Calculated properties

We ran r2SCAN+D3(BJ)-ATM on sinoite (N2OSi2) (+1.6% biaxial strain parallel to (100), zero out-of-plane strain) and found that its theoretical smallest valence-to-conduction band gap at the same k-point is 5.417 eV.
We ran sX-LDA on Ba4SrTe5 (R-3m, #166) and found that its theoretical smallest valence-to-conduction band gap at the same k-point is 2.399 eV.
We ran HSE06+D3 on YSeI (Pmmn) (-1% biaxial strain in the (001) plane) and found that its theoretical smallest valence-to-conduction band gap at the same k-point is 3.103 eV, its energy relative to the unstrained structure is 1.759 meV per atom and its average in-plane stress (tensile positive) is -0.790 GPa.
We ran GW (G0W0@r2SCAN) on CdMgSSe (Cm, #8) and found that its theoretical smallest valence-to-conduction band gap at the same k-point is 3.094 eV.
We ran GLLB-SC on S2Te (C2, #5) and found that its theoretical smallest valence-to-conduction band gap at the same k-point is 2.898 eV.
We ran r²SCAN on Au2Cs3P2Rb (Pm, #6) (+1.5% (001) biaxial strain) and found that its theoretical smallest valence-to-conduction band gap at the same k-point is 1.108 eV.
When AsGaO4 (C2221, #20) (in the unit cell of GaPO4) is calculated with PBEsol, the theoretical smallest valence-to-conduction band gap at the same k-point is 3.326 eV.
When BaO3Ti (R-3, #148) is calculated with HSE06, the theoretical smallest valence-to-conduction band gap at the same k-point is 5.263 eV. In the lab, BaO3Ti (tetragonal, P4mm) shows a smallest direct gap of 3.13 eV (single crystal, 298 K, from k^2 extrapolation, optical absorption edge).
We ran HSE06 on Al4InSb5 (I-4, #82) and found that its theoretical smallest valence-to-conduction band gap at the same k-point is 1.782 eV.
When BeCd4Se6Zn (Cm, #8) is calculated with GW (G0W0@r2SCAN), the theoretical smallest valence-to-conduction band gap at the same k-point is 2.171 eV.
We ran HISS on B-O5Ta2 (-0.5% (001) biaxial strain) and found that its theoretical smallest valence-to-conduction band gap at the same k-point is 5.806 eV. Experiment gives unstrained O5Ta2 (Amm2) a band gap of 4.0 eV (powder, diffuse reflectance).
When AlHgPSe (R3m, #160) is calculated with M05, the theoretical smallest valence-to-conduction band gap at the same k-point is 2.608 eV.